First-principles data

lanthanum niobium oxide LaNbO₄ (#13) / r2SCAN, at 300 K with vibrations / volume at 300 K with vibrations by r2SCAN: 13.93 Å³ per atom [experiment: LaNbO4 (C2/c): volume = 13.85 Å³/atom (diffraction)]
lanthanum nickel carbide LaNiC (#131) / r2SCAN, at 300 K with vibrations / volume at 300 K with vibrations by r2SCAN: 17.43 Å³ per atom